{"compound": "orthorhombic NiCo", "space_group": "Pmmn", "method": "GGA-PBEsol", "magnetization M [μB/atom]": 1.2, "experiment": "NiCo (alloy, Fm-3m): saturation moment per atom 1.235 μB (magnetic induction)"}
{"compound": "rhombohedral In2O3", "system": "(0001) facet, slab thickness = 12.3 Å", "method": "GGA-PBE", "average distance from each atom to its closest neighbor [Å]": 2.111, "distance between the top and bottom atomic planes of the slab [Å]": 10.13, "smallest interatomic separation [Å]": 2.009}
{"compound": "W3GeSi5", "space_group": "Cm", "method": "GGA-PBEsol", "a [Å]": 12.05, "unit-cell parameter b [Å]": 4.556, "c [Å]": 4.550, "ρ [g cm⁻³]": 10.35, "average distance from each atom to its closest neighbor [Å]": 2.596, "conventional-cell β [deg]": 100.8}
{"compound": "monoclinic GaAuGeTe2Se2", "space_group": "C2", "method": "MACE-MPA-0 (machine-learned potential)", "compression modulus [GPa]": 29}
{"compound": "tetradymite-type Sb2SeTe2", "system": "two-dimensional (2D) nanosheet, 1 monolayer", "method": "PBE+D3(BJ)", "average distance from each atom to its closest neighbor [Å]": 2.981, "distance between the outermost atomic planes [Å]": 7.078, "a [Å]": 4.165}
{"compound": "t-HfO2", "system": "substitutional Ti impurity at the Hf site (TiHf), +0.5% (001) epitaxial strain, dopant fraction 1/8", "method": "MACE-MPA-0 (machine-learned potential)", "substitution energy [eV]": 1.8}
{"compound": "α-cristobalite SiO2", "space_group": "P41212", "system": "(001) surface, 5.3 Å film", "method": "GGA-PBEsol", "γ_surf [J m-2]": 2.0, "experiment": "SiO2 (phase not stated): mean surface energy 0.307 J/m² (silica)"}
{"compound": "zinc-blende AlP", "space_group": "F-43m", "system": "(110) surface, 7.7 Å film", "method": "GGA-PBEsol", "electron affinity (EA) [eV]": 4.5}
{"compound": "monoclinic TiZrGe2Si2", "space_group": "C2", "method": "GGA-PBE", "near-Fermi-level density of states (DOS, window half-width ≈ 0.2 eV) [states/eV per atom]": 0.349}
{"compound": "monoclinic Ga3InTe2SeS", "space_group": "Cm", "method": "rev-vdW-DF2", "enthalpy of formation [eV atom⁻¹]": -0.4}
{"compound": "VGe3", "space_group": "Pm-3n", "system": "neutral V vacancy, 32-atom cell", "method": "GGA-PBE", "near-Fermi-level density of states (DOS, window half-width ≈ 0.4 eV) [states/eV per atom]": 0.667, "spin polarisation near the Fermi level [%]": -1.54, "net spin magnetization integrated over the cell [μB]": 11.42, "largest atomic spin magnetic moment [μB]": 1.560}
{"compound": "cubic VNb", "space_group": "Pm-3m", "method": "GGA-PBE", "cell volume per atom [Å^3/atom]": 16}
{"compound": "rock-salt PbS", "system": "(001) facet, slab thickness = 14.8 Å", "method": "HSE", "computed E_g^dir [eV]": 1.247, "experiment": "bulk PbS (rocksalt, Fm-3m): smallest direct gap 0.41 eV (300 K)"}
{"compound": "rock-salt MgO", "system": "(110) facet, slab thickness = 6.0 Å", "method": "GGA-PBE", "γ_surf [J m-2]": 2.1, "experiment": "MgO (Fm-3m): mean surface energy 1 J/m² (298 K, in vacuum or inert gas)"}
{"compound": "InGa2Bi3", "space_group": "P3m1", "method": "MACE-MPA-0 (machine-learned potential)", "elastic constant C44 [GPa]": 10.84}
{"compound": "KHg2", "space_group": "Imma", "method": "r²SCAN", "cell volume per atom [Å^3/atom]": 32, "experiment": "volume 30.55 Å³/atom (diffraction)"}
{"compound": "Al2TeSe", "system": "two-dimensional (2D) nanosheet", "method": "GGA-PBEsol", "remark": "doubtful", "electron affinity (EA) [eV]": 3.7}
{"compound": "MgHgZn2O4", "space_group": "P3m1", "system": "(11-20) surface, 6.7 Å film", "method": "r²SCAN", "electron affinity (EA) [eV]": 4.7}
{"compound": "zinc-blende SiGe", "system": "(110) facet, slab thickness 17.7 Å, H-passivated", "method": "GGA-PBE", "electron affinity (EA) [eV]": 3.5}
{"compound": "trigonal VHfS4", "space_group": "P-3m1", "system": "substitutional Nb impurity at the Hf site (Nb_Hf), substitution level 1/4", "method": "PBE+D3(BJ)", "a [Å]": 3.393, "c [Å]": 11.17, "doped-site bond distance d_avg, averaged over the 6 nearest neighbours [Å]": 2.462, "per-atom volume change ΔV/V_0 [%]": -2.588}
{"compound": "omeiite (OsAs2)", "system": "substitutional Ir impurity at the Os site (IrOs), +0.5% (010) epitaxial strain, dopant fraction 1/8", "method": "GGA-PBEsol", "a [Å]": 5.455, "unit-cell parameter b [Å]": 6.179, "c [Å]": 3.025, "doped-site bond distance d_avg, averaged over the 6 nearest neighbours [Å]": 2.487, "per-atom volume change ΔV/V_0 [%]": -0.041}
{"compound": "CuPt-ordered AlGaAs2", "space_group": "R3m", "system": "(11-20) facet, slab thickness = 12.0 Å", "method": "BLYP", "E_vac − E_VBM [eV]": 4.8}
{"compound": "hexagonal CuCaP", "space_group": "P63/mmc", "system": "(11-20) facet, slab thickness = 4.0 Å", "method": "r²SCAN", "average distance from each atom to its closest neighbor [Å]": 2.404, "distance between the top and bottom atomic planes of the slab [Å]": 1.850, "smallest interatomic separation [Å]": 2.204}
{"compound": "tetragonal TiGeSb", "space_group": "P4/nmm", "system": "(100) facet, slab thickness = 5.5 Å", "method": "GGA-PBE", "near-Fermi-level density of states (DOS, window half-width ≈ 0.2 eV) [states/eV per atom]": 0.903}
{"compound": "rhombohedral CrAuO2", "space_group": "R-3m", "system": "(11-20) facet, slab thickness = 9.1 Å", "method": "vdW-DF-C09", "largest atomic spin magnetic moment [μB]": 2.887}
{"compound": "orthorhombic HfPbS3", "space_group": "Pnma", "system": "(010) facet, slab thickness = 5.7 Å", "method": "GGA-PBE", "γ_surf [J m-2]": 0.5}
{"compound": "Cs2AgYCl6", "space_group": "I4/mmm", "system": "S substituting for Cl, 1 in 18", "method": "GGA-PBE", "remark": "doubtful", "net spin magnetization integrated over the cell [μB]": 0.111, "largest atomic spin magnetic moment [μB]": 0.238}
{"compound": "hexagonal CuTi", "space_group": "P-6m2", "system": "(11-20) facet, slab thickness = 7.9 Å", "method": "GGA-PBE", "near-Fermi-level density of states (DOS, window half-width ≈ 0.2 eV) [states/eV per atom]": 1.183}
{"compound": "CoNiCuSn", "space_group": "P21/m", "system": "(010) surface, 8.6 Å film", "method": "GGA-PBE", "computed bandgap energy [eV]": 0.0}
{"compound": "epsilon-SnCu3", "space_group": "Pmmn", "system": "(100) facet, slab thickness = 8.5 Å", "method": "LDA", "remark": "doubtful: it includes the strain energy of another functional's geometry", "γ_surf [J m-2]": 1.2}
{"compound": "CoNi2Cu3", "space_group": "Pmmm", "system": "(110) surface, 8.2 Å film", "method": "GGA-PBEsol", "near-Fermi-level density of states (DOS, window half-width ≈ 0.2 eV) [states/eV per atom]": 0.931, "spin polarisation near the Fermi level [%]": -60.56, "largest atomic spin magnetic moment [μB]": 1.807}
{"compound": "orthorhombic CoFe3B2", "space_group": "Fmm2", "system": "(110) facet, slab thickness = 7.2 Å", "method": "GGA-PBE", "average distance from each atom to its closest neighbor [Å]": 2.046, "distance between the top and bottom atomic planes of the slab [Å]": 6.491, "smallest interatomic separation [Å]": 1.915}